GGA-PBEsol predicts that SnMn3 (P63/mmc) has a maximum atom-resolved spin moment of 1.657 μ_B. As measured, SnMn3 (P63/mmc) has an ordered moment of 3 μB (for Mn, by neutron diffraction).

PET-MAD-S 1.6+D3(BJ) (machine-learned potential) gives the (11-20) surface of Zn3SSe2 (P3m1) (8.0 Å film) a specific surface energy of 0.60 J/m².

PET-OMat-S (machine-learned potential) predicts that Si_Mn in AlMn3Ir4 (Im-3m) (1 in 12) has a substitution energy of -1.13 eV.

GGA-PBE predicts that AlGaAs2 (P4/mmm) has a lattice constant a of 3.793 angstrom and a c lattice constant of 5.334 angstrom.

non-SCC DFTB+LJ (tight binding) predicts that a freestanding sheet of boron nitride (BN) (P-6m2) (1 layer) has a calculated smallest valence-to-conduction band gap at the same k-point of 3.949 eV. Experiment gives BN (hexagonal (layered), P63/mmc) a smallest direct gap of 6.42 eV (film, 300 K, photocurrent excitation spectroscopy).

PBE+D3 predicts that Si_i⁰ in Si4C3Ge (P-43m) (64-atom cell, from the pure elements) (remark: doubtful: it includes the strain energy of another functional's geometry) has a ΔE_f of 2.41 eV.

GGA-PBE predicts that Ta2TiC3 (Immm) has a lattice constant a of 3.140 angstrom, a lattice constant b of 4.431 angstrom, a c lattice constant of 9.409 angstrom, a D_calc of 11.31 g/cm3, a mean distance to the closest neighbouring atom of 2.206 angstrom and a closest atom–atom distance of 2.204 angstrom.

PET-OMAD-S (machine-learned potential) gives the (110) surface of PtTiSi (F-43m) (10.4 Å film) a specific surface energy of 2.19 J/m².

TPSS predicts that V_N⁰ in Zr2N (P42/mnm) (24-atom cell) (remark: doubtful: the average over energy may be far from the value at the Fermi level itself, and can even change the other way) has a density of states N(E) averaged over approximately E_F ± 0.4 eV of 0.621 states/eV per atom.

GGA-PBEsol gives the (0001) surface of tantalum digermanide (TaGe2) (P6222) (13.5 Å film) a work function φ of 4.42 eV.

rev-vdW-DF2 predicts that Sb_Te in ZrSeTe (P-6m2) (25% Sb) has a density of states N(E) averaged over approximately E_F ± 0.4 eV of 0.596 states/eV per atom.

PBEsol+U gives a freestanding sheet of WCu2S2Se2 (Cmm2) (2 layers) (remark: doubtful) an EA of 4.55 eV.

PBE+D3(BJ) gives As_Se in SnSSe (P-3m1) (1 in 8) (remark: doubtful) a c lattice constant of 11.84 angstrom.

PW91 predicts that ordered Mn3Si0.75Ge0.25 (Pm-3m) (remark: doubtful: it includes the strain energy of another functional's geometry) has a mixing enthalpy with respect to Fm-3m Mn3Si and Fm-3m Mn3Ge of 1.518 meV atom⁻¹.

GGA-PBEsol gives AgLi2F6 (P42/mnm) a volume per atom of 11.2 Å3/atom.

GGA-PBE predicts that the (010) surface of W2MoGe2Si4 (Imm2) (4.9 Å film) has a specific surface energy of 2.03 J/m².

PET-OMat-S (machine-learned potential) gives Ga3Al5In2Sb10 (Pm) a v_L (polycrystal) of 4.015 km s⁻¹, a S-wave velocity of the polycrystalline material of 2.292 km s⁻¹ and a Debye temperature Θ_D from the average sound velocity of 240.4 K.

GGA-PBEsol predicts that the (010) surface of ordered Sc0.6Al0.4N (Immm) (6.6 Å film) has an IP of 3.91 eV.

PET-OMat-S (machine-learned potential) gives the (0001) surface of tripotassium phosphide (K3P) (P63/mmc) (4.9 Å film) a specific surface energy of 0.20 J/m².

PBE+D3(BJ) predicts that a freestanding sheet of Pt2HfS6 (P-31m) (2 layers) has an IP of 6.00 eV.

GGA-PBE predicts that BaHfO2 (R3m) (remark: doubtful: the gap is so narrow that the bands may be crossed or inverted) has a calculated band-gap energy of 0.05 eV.

GGA-PBE predicts that O_N (next to 6 Hf) in InHf3N4 (Pm-3m) (1 in 16) has a lattice constant a of 4.616 angstrom, a mean dopant-site bond length (CN = 6) of 2.444 angstrom and a relative variation of the volume per atom of 0.561 %.

vdW-DF2 gives a neutral Br vacancy (site 4 of 4) in HfZrBr8 (P2) (30-atom cell) a calculated width of the largest electronic gap close to E_F of 2.071 eV and a calculated HOMO-LUMO gap of 0.292 eV.

GGA-PBE predicts that the (001) surface of Cd2P3I (C2/c) (14.7 Å film) (remark: doubtful: it includes the strain energy of another functional's geometry) has a specific surface energy of 0.59 J/m².